| formula | space group | case | theory | remark | result | measured |
|---|---|---|---|---|---|---|
| rhombohedral CrGaO3 | R32, no. 155 | ε_biax = +2.25% in the (0001) plane, all other strains zero | PBEsol | - | mean nearest-neighbour (NN) spacing 1.982 angstrom; shortest center-to-vertex distance in the O coordination polyhedron 1.974 angstrom; longest O–neighbour distance in the first coordination sphere 2.089 angstrom | - |
| erniggliite (Tl2As2SnS6) | - | uniaxial strain ∥ [0001]: +1.5% | PBE | - | calculated E_g (direct) 1.185 eV | unstrained Tl2As2SnS6 (P-3): band gap 1.68 eV (powder, diffuse reflectance) |
| tetragonal PbSnO2 | P4mm, no. 99 | - | rev-vdW-DF2 | - | V/N 19.0 A^3/atom | - |
| monoclinic Ru6PdNiSi4 | Pm, no. 6 | (001)-plane biaxial strain: -0.75% | PBE | - | lattice parameter a 5.251 angstrom; b-axis lattice constant 3.980 angstrom; unit-cell edge length c 7.507 angstrom; D_calc 9.354 g/cm^3; mean nearest-neighbour (NN) spacing 2.436 angstrom; shortest center-to-vertex distance in the Ni coordination polyhedron 2.467 angstrom | - |
| SnSi2O6 | C2 | -2.25% biaxial strain in the (001) plane, other dimensions held | PBEsol | - | calculated bandgap 3.33 eV | - |
| tetragonal Sr3Ru2O7 (SRO327) | I4/mmm, no. 139 | uniaxial strain ∥ [110]: -0.75% | PBE | - | V/N 13.4 A^3/atom | unstrained Sr3Ru2O7 (I4/mmm): volume 12.96 Å³/atom (diffraction) |
| cubic Pb2FeBiO6 | Fm-3m, no. 225 | under an applied pressure of 4 GPa | PBE | - | V/N 13.9 A^3/atom | - |
| orthorhombic FeNiB2 | Imma, no. 74 | (001)-plane biaxial strain: +1.5% | PBEsol | - | density of states within about 0.2 eV of the Fermi energy 0.439 states/eV per atom; spin polarization near the Fermi level -43.46 %; highest spin moment of any atom 0.834 Bohr magnetons; E_strained − E_unstrained 5.379 meV/atom; average in-plane stress (σ_xx + σ_yy)/2 (tensile > 0) 7.304 GPa | - |
| cubic MnNi3 | Pm-3m, no. 221 | (110)-plane biaxial strain: -0.8% | MACE-MPA-0 (machine-learned potential) | - | E_strained − E_unstrained 1.712 meV/atom; average in-plane stress (σ_xx + σ_yy)/2 (tensile > 0) -3.046 GPa | - |
| hexagonal Ti2SiGe | P-6m2, no. 187 | (0001)-plane biaxial strain: -1.6% | optB88-vdW | - | V/N 17.5 A^3/atom | - |
| cubic ZrPtSi | F-43m, no. 216 | - | PBE | - | Hill-averaged Poisson ratio 0.321; polycrystalline longitudinal sound velocity 5.127 km s⁻¹; v_t (polycrystal) 2.634 km s⁻¹; Debye temperature from elastic constants 328.2 K | - |
| LiScAuSn | F-43m | - | PBEsol | - | density of states within about 0.2 eV of the Fermi energy 0.535 states/eV per atom; average v_F 4.149 10⁵ m/s | - |
| cubic CdIn2 | Fm-3m, no. 225 | - | r²SCAN | - | density of states within about 0.2 eV of the Fermi energy 0.369 states/eV per atom | - |
| rhombohedral ScAl3O6 | R3, no. 146 | - | PBE | - | hole effective mass (harmonic mean over directions) 1.189 mₑ | - |
| GaBSb2 | P3m1 | - | PET-MAD-S 1.6 (machine-learned potential) | - | formation energy per atom 0.21 eV atom⁻¹ | - |
| monoclinic GeSi2O6 | C2, no. 5 | - | rigid-ion Morse (force field) | - | V/N 13.7 A^3/atom | - |
| tetragonal BaPbTiSnO6 | P4_2/mmc, no. 131 | - | PBEsol | doubtful | hole effective mass (harmonic mean over directions) 0.944 mₑ | - |
| SnGeO4 | P21/c | - | PBEsol | - | calculated E_g (direct) 0.472 eV | - |
| CaAgCrF6 | P-31c | - | PBE+U | - | lattice parameter a 5.689 angstrom; unit-cell edge length c 9.503 angstrom | - |
| orthorhombic InVO4 (indium orthovanadate) | Cmmm, no. 65 | - | AM05 | doubtful: it includes the strain energy of another functional's geometry | formation energy per atom -1.98 eV atom⁻¹ | - |
| alpha-NaVO2 | - | (001)-plane biaxial strain: +1.5% | SevenNet-l3i5+D3(BJ) (machine-learned potential) | not the ground state | E_strained − E_unstrained 3.398 meV/atom; average in-plane stress (σ_xx + σ_yy)/2 (tensile > 0) 3.337 GPa | - |
| orthorhombic Mo3VS8 | Pmm2, no. 25 | (010)-plane biaxial strain: +1% | PBE+D3(BJ) | - | longest V–neighbour distance in the first coordination sphere 2.360 angstrom; out-of-plane strain normal to (010) -0.324 % | - |
| monoclinic LuScO3 (lutetium scandium oxide) | P2/m, no. 10 | - | RPBE | doubtful: it includes the strain energy of another functional's geometry | formation energy per atom -3.20 eV atom⁻¹ | - |
| hexagonal LaRu3Si2 | P6/mmm, no. 191 | (0001)-plane biaxial strain: -1.6% | MACE-MPA-0 (machine-learned potential) | - | E_strained − E_unstrained 4.005 meV/atom; average in-plane stress (σ_xx + σ_yy)/2 (tensile > 0) -2.309 GPa | - |